1. K2Pd3Se4 (space group Fmmm): HSE06 calculated direct band gap 1.70 eV
2. Th2(CN2)N2 (space group C2/m): r2SCAN+rVV10 calculated direct band gap 2.40 eV
3. Li2Ba (space group P6/mmm): r2SCAN ρ 2.14 g/cm3, cohesive energy 1.69 eV/atom, density of states at the Fermi level 0.68 per eV per atom
4. Ca3Mg5Si4 (space group Pm): r2SCAN atomic volume 21.9 Å3/atom
5. Co9Se8 (space group P1): r2SCAN ρ 5.92 g/cm3, cohesive energy 3.87 eV/atom, density of states at the Fermi level 0.167 per eV per atom
6. MnNbSbO6 (space group Cmmm): r2SCAN+U enthalpy of formation -2.31 eV/atom
7. KAuHg (space group Imma): r2SCAN atomic volume 26.3 Å3/atom
8. double perovskite Ba2MnMoO6 (space group Fm-3m), start: r²SCAN: spin-polarised G₀W₀@r2SCAN (with PBEsol+U's spin-orbit coupling added) spin–orbit-corrected G₀W₀(r²SCAN) bandgap 2.03 eV, splitting between majority- and minority-spin CBMs in r²SCAN-based G0W0 with spin-orbit interaction 0.00 eV, spin-orbit-corrected offset of the lowest empty d level above E_C in single-shot GW starting from r2SCAN 0.00 eV
9. CsTaSe3 (space group P63mc): r2SCAN+rVV10 atomic volume 30.1 Å3/atom
10. NaSmS2 (space group R-3m): vdW-DF-cx ρ 4.22 g/cm3, energy above the convex hull of competing phases -70 meV/atom
11. Zr2Cu3Zn2 (space group R-3m): r2SCAN atomic volume 15.6 Å3/atom
12. Fe(CN)2 (space group C2/m): r2SCAN enthalpy of formation 0.60 eV/atom
13. RbK2AlF6 (space group Fm-3m): HSE06 calculated direct band gap 8.13 eV, ρ 2.92 g/cm3, energy above the convex hull of competing phases 61 meV/atom
14. Na2Cr2SiO6 (space group Cm): PBE atomic volume 10.8 Å3/atom
15. Sr2Cr(BO3)2 (space group C2/m): r2SCAN+rVV10 enthalpy of formation -2.81 eV/atom
16. LiCoSb (space group F-43m), no spin: r2SCAN atomic volume 16.6 Å3/atom
17. Y2HgSe4 (space group Fd-3m): r2SCAN+rVV10 ρ 5.75 g/cm3, cohesive energy 4.51 eV/atom
18. Ca3PbSe4 (space group Pm-3m): r2SCAN+rVV10 ρ 4.99 g/cm3, energy above the convex hull of competing phases 13 meV/atom, cohesive energy 4.48 eV/atom
19. HfRuGe (space group Ima2): PBE atomic volume 16.4 Å3/atom
20. RbAuTe (space group Pnma): r2SCAN+rVV10 ρ 6.36 g/cm3, cohesive energy 3.11 eV/atom
21. AgCoF5 (space group C2/m): r2SCAN+U enthalpy of formation -1.78 eV/atom
22. MnCuAs (space group P4/nmm): r2SCAN atomic volume 16.5 Å3/atom
23. TlInS2 (space group Cmc2_1): r2SCANh atomic volume 29.0 Å3/atom; vs expt.: TlInS2 (P63/mmc): volume 23.43 Å³/atom (diffraction)
24. LaPt2Al (space group R-3m): PBE ρ 11.95 g/cm3, energy above the convex hull of competing phases 10 meV/atom, cohesive energy 5.79 eV/atom, density of states at the Fermi level 0.34 per eV per atom